compound  symmetry  experimental value  theory  volume [Å³ per atom]
tetragonal Fe2B  I4/mcm, #140  volume = 9.24 Å³/atom (diffraction)  MACE-MPA-0 (machine-learned potential)  9.0
BaSrAg4Sn2S4Se4  P2, #3  -  r²SCAN  26.2
LaScPt2O8  P-1, #2  -  PBEsol  13.5
BaRhIrSn2  I-4m2, #119  -  r²SCAN  24.2
Ca3Mg2Ag  P4/mmm, #123  -  PBEsol  28.0
Ti2Ni3Si4  Cmce, #64  -  r2SCAN+rVV10  12.3
Ta3Au2  I4/mmm, #139  -  SevenNet-l3i5 (machine-learned potential)  18.0
TiCrAs  P-62m, #189  -  PBEsol  13.6